* V3Mn [P4/mmm]: LDA (remark: without LO-TO splitting) highest Γ-point phonon frequency 343 1/cm
* monoclinic Y2H2SeS3 [#6], +1.5% uniaxial strain along [010], other dimensions held: rVV10 calculated energy gap 1.94 eV
* ZrTiGe [P4/nmm]: PBEsol lowest zone-center optical phonon frequency (negative if imaginary) 119.8 1/cm, phonon-limited basal-plane resistivity at 300 K 26.53 micro-ohm cm, phonon-induced electrical resistivity in the c direction at 300 K 92.10 micro-ohm cm, electron-phonon coupling constant λ 0.404, electronic mean free path ℓ at 300 K 3.716 nm
* trigonal LiIrSe2 [#164]: PBEsol bulk modulus B 67 GPa
* monoclinic AlPO4 [#4], +2.4% biaxial strain in the (001) plane: LDA average volume per atom 14.9 Å³/atom; vs expt.: unstrained AlPO4 (P3121): volume = 12.89 Å³/atom (diffraction)
* tetragonal WRu2Cu [#123]: HSE06 (remark: doubtful: it includes the strain energy of another functional's geometry) formation energy 0.30 eV per atom
* ZrTiSi [I4/mmm], -1.2% biaxial strain in the (001) plane: HSE06 calculated energy gap 0.00 eV
* cubic Rh7Ga [#225], on the lattice of Co7Ga: HSE06 calculated energy gap 0.00 eV